InAlAsBi in Pm, monoclinic
functional: GGA-PBE
B0: 43 GPa

GaBNP in P3m1
functional: LDA
mean atomic volume: 11.6 Å3/atom

Zr3CN in R3c, rhombohedral, +2% (10-10) biaxial strain
functional: GGA-PBE
c-axis lattice parameter: 16.27 Å
ρ_calc: 6.487 g cm⁻³
mean NN distance: 2.296 Å
minimum distance from C to its nearest neighbors: 2.311 Å
maximum distance from C to its first-shell neighbors: 2.381 Å
relative change in the (10-10) interplanar spacing: -1.653 %

zirconium silicon sulfide in P4/nmm, tetragonal
functional: MACE-MPA-0+D3(BJ) (machine-learned potential)
remark: without LO-TO splitting
highest optical phonon frequency at Γ: 351 cm-1
experiment: highest zone-centre phonon 347 cm⁻¹ (tetragonal PbFCl-type, single crystal, 300 K, Raman spectroscopy)

spinel nickel germanate, -0.75% (001) biaxial strain
functional: r²SCAN
ρ_calc: 6.108 g cm⁻³
mean NN distance: 1.857 Å
minimum distance from Ge to its nearest neighbors: 1.782 Å
maximum distance from Ge to its first-shell neighbors: 1.782 Å
relative change in the (001) interplanar spacing: 0.736 %

magnesium tin nitride in P3m1, trigonal, at p = 8 GPa
functional: MACE-MPA-0 (machine-learned potential)
lowest zone-center optical phonon frequency (negative if imaginary): 120.4 cm-1

GdCuSn in P63mc, hexagonal
functional: GGA-PBEsol
remark: doubtful
DOS near EF (about ±0.2 eV): 0.203 states/eV per atom
electron spin polarization in an energy window around EF: 30.27 %

ScPbSe2I in I-4m2, tetragonal, in the ScSnSe2I lattice
functional: LDA
calculated smallest valence-to-conduction band gap at the same k-point: 1.014 eV

KI in P63/mmc, at 3 GPa
functional: PBE+D3(BJ)
calculated smallest valence-to-conduction band gap at the same k-point: 4.239 eV
experiment: KI (rocksalt, Fm-3m) at ambient pressure: band gap 6.2 eV

NaIn in Fd-3m
functional: MACE-MPA-0 (machine-learned potential)
energy per atom referenced to the C2/m structure: -47.37 meV per atom

rhombohedral BiAlO3, ε_[0001] = +2.4%, uniaxial
functional: GGA-PBEsol
lattice constant a: 5.360 Å
c-axis lattice parameter: 13.62 Å
ρ_calc: 8.350 g cm⁻³
mean NN distance: 1.970 Å
minimum distance from O to its nearest neighbors: 1.886 Å
strain averaged over the two transverse directions: -0.263 %
experiment: unstrained BiAlO3 (perovskite, R3c): density 8.201 g/cm³ (from unit-cell volume); unstrained BiAlO3 (trigonal, R3c): a = 5.375, c = 13.393 Å

WTaFe2 in Fm-3m, cubic
functional: r²SCAN
mean atomic volume: 14.0 Å3/atom